crystal	space group	system	method	remark	result	experimental value
C₄O₂Se₄	P2₁/c	-	DD-RSH-CAM	-	theoretical minimum direct energy gap 4.668 eV	-
CaSnS₂	P4/nmm	started as Pmn21	rMS-RPBEl	-	volume per atom 24.8 Å^3/atom	-
BaSrCl₄	P4/mmm	-	r2SCAN	-	Voigt–Reuss–Hill shear modulus 13.72 GPa; Young's modulus E in the Hill approximation 36.39 GPa; elastic modulus C11 52.33 GPa; elastic modulus C12 31.17 GPa; elastic modulus C13 20.79 GPa	-
Mo₈Ni	I4/mmm	-	SevenNet-0 (machine-learned potential)	-	volume per atom 15.4 Å^3/atom	-
VS	P6₃mc	spins up-down-up-down	SOGGA	-	density of states N(E) averaged over approximately EF ± 0.4 eV 0.917 states/eV per atom; max. atomic spin moment ms 1.860 μB; energy relative to the ferromagnetically initialized solution -22.46 meV per V atom	-
Au₄Ga₃Bi₃	P3m1	-1% biaxial strain in the (0001) plane	HSE06	-	theoretical band gap Eg 0.00 eV	-
Hf5Co	Cmmm	-	PBEsol+DMFT	-	largest paramagnetic-state d-shell local moment at long times 0.230 μB; max. instantaneous d moment 1.482 μB; m*/m_band 1.057	-
Co₂PtPd	P4/mmm	-	SevenNet-l3i5 (machine-learned potential)	without LO-TO splitting	top zone-centre optical mode 270 cm-1	-
C22H8NiO6S12	P21/c	at 1.5 GPa	LDA	doubtful: the cell isn't fully relaxed	electron band mass 2.27 m_e	-
rock-salt HgO	-	at 4 GPa	PBEsol	-	density of states N(E) averaged over approximately EF ± 0.2 eV 0.378 states/eV per atom; mean carrier speed at the Fermi energy 3.294 10⁵ m/s	-
In₄SeS₃	Cm	-	HSE06+D3(BJ)	-	theoretical band gap Eg 1.41 eV	-
CdPbSSe	R3m	-	PBEsol	-	elastic modulus C13 52.31 GPa; elastic modulus C33 92.99 GPa; elastic modulus C44 31.09 GPa; VRH Poisson's ratio 0.328; speed of sound (longitudinal, polycrystalline) 3.679 km/s; transverse acoustic velocity vT in polycrystalline form 1.860 km/s	-
Ir₃Mg₄	R3̄m	-	HSE06	doubtful: it relaxed to a cell whose proportions differ from the given one's by over 8%; without LO-TO splitting	top zone-centre optical mode 332 cm-1	-
InGa2Sb3As6	P3m1	on the lattice of InGa2Al3As6	PBEsol	-	density of states N(E) averaged over approximately EF ± 0.4 eV 0.407 states/eV per atom	-
TiFe2In	P4/mmm	spins parallel	TM	-	net magnetic moment μ 0.18 μ_B/atom	-
MgCdSn₂O₄	Cmmm	on the lattice of MgCdZn2O4	vdW-DF-cx	-	density of states N(E) averaged over approximately EF ± 0.2 eV 0.261 states/eV per atom	-
Zn₄NiAgGa₂	P4/mmm	-	LDA	doubtful: it includes the strain energy of another functional's geometry	ΔHf 0.01 eV atom⁻¹	-
AlGaS2Se	Cm	-	r2SCAN	-	hole effective mass (harmonic mean over directions) 0.817 m_e; Voigt–Reuss–Hill shear modulus 23.75 GPa; Young's modulus E in the Hill approximation 58.44 GPa; VRH Poisson's ratio 0.230; speed of sound (longitudinal, polycrystalline) 4.411 km/s	-
Cd3HgS4	R3m	+1% biaxial strain in the (11-20) plane	HSE06	-	theoretical band gap Eg 1.41 eV	-
Au₃Cu₃Ga₂	Pmmm	-	r2SCAN+SOC	-	volume per atom 14.6 Å^3/atom	-
AsCl5	C2/m	at 1 GPa	PBEsol+D3(BJ)+SOC	-	theoretical minimum direct energy gap 1.208 eV	-
Cs₂RbFeF₆	I4/m	spins alternating (101) planes	PBEsol	-	volume per atom 19.3 Å^3/atom	-
Sc2Te3	Fddd	at 1.5 GPa	PET-OMAD-S (machine-learned potential)	-	volume per atom 27.5 Å^3/atom	Sc2Te3 (Fddd) at ambient pressure: volume = 29.41 Å³/atom (298 K, diffraction)
LuBiC3N6	R3	-	WC	-	theoretical minimum direct energy gap 2.964 eV	-